DFT (PBEsol) predicts that ScSbSeTe2 (Imm2) has a volume of 27 Å³/atom.

CHGNet 0.3.0 (machine-learned potential) predicts that Sb (P4/mmm) has a volume of 30 Å³/atom. In the lab, Sb (R-3m) shows a volume of 29.99 Å³/atom (78 K, diffraction).

DFT (PBE) predicts that Al3PAs2 (P3m1) has a hole mass (harmonic mean over directions) of 0.291 m_e.

rev-vdW-DF2 gives ordered Sn0.25Ge0.75Se (Pm) a mean electron mass of 0.22 m_e.

PET-OMAD-S (machine-learned potential) predicts that SnCdAgIr (P2_1) (-1.6% biaxial strain parallel to (100)) has an energy relative to the unstrained cell of 5.362 meV/atom and a mean in-plane stress, positive in tension of -3.034 GPa.

DFT (PBE) predicts that MnW (Cmmm) (shear strain of +2.25% between the [100] and [001] directions) has a net moment of 0.7 μB/atom.

DFT (PBEsol) predicts that Cs6NiCdO2 (P-6m2) has a largest spin moment on one atom of 1.051 μB.

DFT (PBE) predicts that aluminium arsenide (+0.75% uniaxial strain parallel to [111]) has a volume of 24 Å³/atom. Measurements on unstrained AlAs (F-43m) find a volume of 22.67 Å³/atom (diffraction).